Computed values

crystal & symmetry & system & functional & volume [Å³/atom] & observed \\
\hline
N$_{6}$Sr & Fddd, no. 70 & - & r2SCAN & 14.9 & - \\
C$_{2}$Nb$_{2}$Ti & R$\bar{3}$m, no. 166 & - & r2SCAN & 12.5 & - \\
ordered In$_{0.25}$Ga$_{0.25}$Al$_{0.5}$P$_{0.5}$Sb$_{0.5}$ & P2, no. 3 & - & PBEsol & 25.6 & - \\
MgSiP2 & Cm & - & PBEsol & 20.8 & MgSiP2 (I-42d): volume = 20.65 Å³/atom (diffraction) \\
ordered In$_{0.5}$Ga$_{0.25}$Al$_{0.25}$Sb & P3m1, no. 156 & - & BEEF-vdW & 33.9 & - \\
AuCuGeSe$_{4}$Zn & I$\bar{4}$, no. 82 & - & PBEsol & 22.7 & - \\
Ta7Mo & Cmmm & -1.6% biaxial strain in the (010) plane & optPBE-vdW & 17.8 & - \\
ordered Cd$_{0.2}$Mg$_{0.4}$Zn$_{0.4}$S$_{0.4}$Te$_{0.6}$ & Cm, no. 8 & - & PET-OMAD-S+D3(BJ) (machine-learned potential) & 26.0 & - \\
CsI$_{5}$STaTl & Imm2, no. 44 & - & PBEsol & 38.3 & - \\
In$_{2}$Ni$_{3}$Sn & P6/mmm, no. 191 & - & AM05 & 16.7 & - \\
PbS$_{2}$Sn & Amm2, no. 38 & - & vdW-DF-C09 & 24.6 & - \\
CuLuSi & P6$_{3}$mc, no. 186 & biaxial ε$_{∥}$ = +1%, (0001) plane & r2SCAN & 17.2 & unstrained CuLuSi (P63/mmc): volume = 17.33 Å³/atom (diffraction) \\
GaN & P4$_{2}$/mnm, no. 136 & - & Stillinger-Weber (force field) & 12.6 & GaN (P63mc): volume = 11.52 Å³/atom (diffraction) \\
CaPt$_{2}$Y & P4/mmm, no. 123 & under uniaxial strain of +1.5% in the [001] direction & PBEsol & 20.7 & - \\
Zr4TiNb3Ge4 & I-42m & - & r²SCAN+SOC & 18.5 & - \\
BeTe$_{4}$Zn$_{3}$ & P$\bar{4}$3m, no. 215 & - & MACE-MPA-0 (machine-learned potential) & 28.0 & - \\
MoPt2-type Pt$_{2}$W & - & - & BLYP & 16.3 & - \\
ordered Sr$_{0.25}$Ca$_{0.75}$O & Pm$\bar{3}$m, no. 221 & - & PBEsol & 14.4 & - \\
Cu$_{2}$GeSe$_{4}$Zn & I$\bar{4}$, no. 82 & - & BEEF-vdW & 23.2 & Cu2GeSe4Zn (I-42m): volume = 21.73 Å³/atom (diffraction) \\
Cu$_{3}$N & Pm$\bar{3}$m, no. 221 & under uniaxial strain of +3% in the [111] direction & OFR2 & 13.6 & unstrained Cu3N (Pm-3m): volume = 13.87 Å³/atom (diffraction) \\
Mg$_{2}$Sb$_{2}$Yb & P$\bar{3}$m1, no. 164 & - & MACE-MPA-0 (machine-learned potential) & 28.9 & volume = 28.24 Å³/atom (diffraction) \\
rhombohedral KNbO3 & R3m & - & LDA & 12.4 & KNbO3 (P4mm): volume = 12.98 Å³/atom (diffraction) \\
B$_{4}$CoFe$_{4}$Ni & C2/m, no. 12 & - & HSE06 & 9.2 & - \\
InN$_{3}$ScY & P3m1, no. 156 & biaxial ε$_{∥}$ = -1.5%, (10$\bar{1}$0) plane & SG4 & 12.4 & - \\